r2SCAN meta-GGA run on CuSn2 [Fm-3m] (remark: doubtful) finished: density of states within about 0.4 eV of the Fermi level = 0.454 states/eV per atom
HSEsol run on MoCo5 [P-62m], (10-10) slab, 15.1 Å film (remark: doubtful: it includes the strain energy of another functional's geometry) finished: surface energy = 1.64 J/m2
r²SCAN+D3(BJ) run on chalcopyrite AgInS2 [I-42d], Rh_Ag center, 1 in 8 finished: net spin moment of the cell = 2.071 μB, largest spin moment on one atom = 1.325 μB
vdW-DF-cx run on ScPoBr [Pmmn], 2D sheet, 2 layers finished: ionization potential = 4.75 eV
WC run on rock-salt CeN finished: density of states within about 0.4 eV of the Fermi level = 1.876 states/eV per atom
r2SCAN meta-GGA run on MgSc3In2 [P4/mmm], (110) slab, 7.5 Å film finished: calculated band gap = 0.00 eV
r²SCAN+D3(BJ) run on TaW4S8Se2 [Cm] finished: density of states within about 0.4 eV of the Fermi level = 0.221 states/eV per atom
HISS run on Ti3CN2 [Cmcm], (001) slab, 8.5 Å film finished: work function = 2.93 eV
HSE06 hybrid DFT run on K4OBr2 [I4/mmm] finished: volume = 31.9 Å³/atom [expt.: volume 31.25 Å³/atom (diffraction)]
DFT-LDA run on NiCu2Al2 [R3m] finished: density of states within about 0.4 eV of the Fermi level = 0.494 states/eV per atom
rVV10 run on Te2AsPS [C2/m] finished: volume = 25.7 Å³/atom
PET-MAD-S 1.6 (machine-learned potential) run on AcGaF6 [R-3m] (remark: without LO-TO splitting) finished: highest zone-center phonon = 594 cm-1
DFT (PBEsol) run on Ti6TaCo5 [Immm] finished: density of states within about 0.4 eV of the Fermi level = 0.960 states/eV per atom, spin polarisation near the Fermi level = 7.92 %, shear modulus (Hill average) = 56.78 GPa, Young's modulus (Hill average) = 153.9 GPa, largest spin moment on one atom = 0.543 μB, Poisson's ratio (Hill average) = 0.355
HSE06 hybrid DFT run on Na3Ba3As2Bi, slab cut parallel to the (10-10) plane, about 7 Å thick (on the ordered crystal's own axes) finished: calculated band gap = 0.55 eV
HSE06 hybrid DFT run on HfPdAu2 [Pmmn], (001) slab, 5.0 Å film finished: calculated band gap = 0.00 eV
DFT-LDA run on YRhBi2 [P4/nmm], (100) slab, 9.0 Å film (remark: doubtful: it includes the strain energy of another functional's geometry) finished: surface energy = 0.90 J/m2
TASK run on CaV2O6 [C2/m], Cr substituting for V, 25% Cr finished: net spin moment of the cell = 1 μB, largest spin moment on one atom = 1.153 μB
MACE-MPA-0 (machine-learned potential) run on Ca2ScRh7P3 [I-4m2], V_P^{0} center (5-fold site), 26-atom cell, from the pure elements finished: formation energy = 4.11 eV
HISS run on CaAg2GaS4 [I-42m] finished: calculated band gap = 0.00 eV
EAM (force field) run on NiPtAl [Pnma] (remark: doubtful: it relaxed to a cell whose proportions differ from the given one's by over 8%) finished: transverse speed of sound in a polycrystal = 2.029 km/s, elastic Debye temperature = 284.7 K
HSE06 hybrid DFT run on IrO2 [P42/mnm], Ca substituting for Ir, 1 in 8 finished: density of states within about 0.4 eV of the Fermi level = 0.328 states/eV per atom
r2SCAN meta-GGA run on Ni5Cu7 [Pmm2] finished: lattice constant a = 2.487 Å, lattice constant b = 4.094 Å, lattice constant c = 12.98 Å
r2SCAN meta-GGA run on VPd2Ag [P4/mmm], (110) slab, 9.8 Å film finished: work function = 4.48 eV
HSE06 hybrid DFT run on ScNi8Au3 [R3m], Sc_Au^{0} center (next to 3 Au, 12 Ni and 1 Sc), 36-atom cell (remark: doubtful: the average over energy may be far from the value at the Fermi level itself, and can even change the other way) finished: density of states within about 0.4 eV of the Fermi level = 0.586 states/eV per atom
HSE06 hybrid DFT run on Zr [Fm-3m], (110) slab, 4.7 Å film (remark: doubtful: it includes the strain energy of another functional's geometry) finished: surface energy = 1.68 J/m2 [expt.: Zr (α (hcp), P63/mmc): mean surface energy 1.9 J/m²]
MACE-MPA-0 (machine-learned potential) run on Hf3NiGe2 [Pnma] finished: shear modulus (Hill average) = 64.52 GPa, Young's modulus (Hill average) = 165.5 GPa, Poisson's ratio (Hill average) = 0.282, longitudinal speed of sound in a polycrystal = 4.292 km/s, transverse speed of sound in a polycrystal = 2.364 km/s, elastic Debye temperature = 300.9 K
DFT-LDA run on MgTi4S8 [R-3m], Cl_S center (3-fold site), 1 in 32 finished: density of states within about 0.4 eV of the Fermi level = 0.502 states/eV per atom
r²SCAN+D3(BJ) run on ordered NbMoS3.5Se0.5 [Pm], Br_S center (site 2 of 7), 1 in 14 finished: lattice constant a = 5.686 Å, lattice constant b = 3.279 Å, lattice constant c = 12.37 Å, mean distance from the doped site to its 3 nearest neighbours = 2.629 Å, change in volume per atom = 1.075 %
DFT (PBEsol) run on Ba3Er2O5Cl2 [I4/mmm] finished: lattice constant a = 4.352 Å, lattice constant c = 24.66 Å [expt.: a = 4.386, c = 24.637 Å (single crystal, 200 K, single-crystal X-ray diffraction)]
DFT-LDA run on W2MoAl3N6 [P3m1] (remark: doubtful: the cell's symmetry or starting geometry may have kept it from a lower structure) finished: density of states within about 0.4 eV of the Fermi level = 0.398 states/eV per atom, largest spin moment on one atom = 0.000 μB
r²SCAN+D3(BJ)-ATM run on ordered Hf0.5Ti0.5S1.25Se0.75 [P3m1], vanadium substituting for Hf (site 1 of 2), 1 in 8 (remark: doubtful: the moment doesn't fit the electron count, so bands are partly filled on this k-mesh) finished: net spin moment of the cell = 1.185 μB, largest spin moment on one atom = 1.414 μB
r2SCAN meta-GGA run on La2AsSe [I41/amd], V_La^{0} center, 32-atom cell finished: density of states within about 0.4 eV of the Fermi level = 0.317 states/eV per atom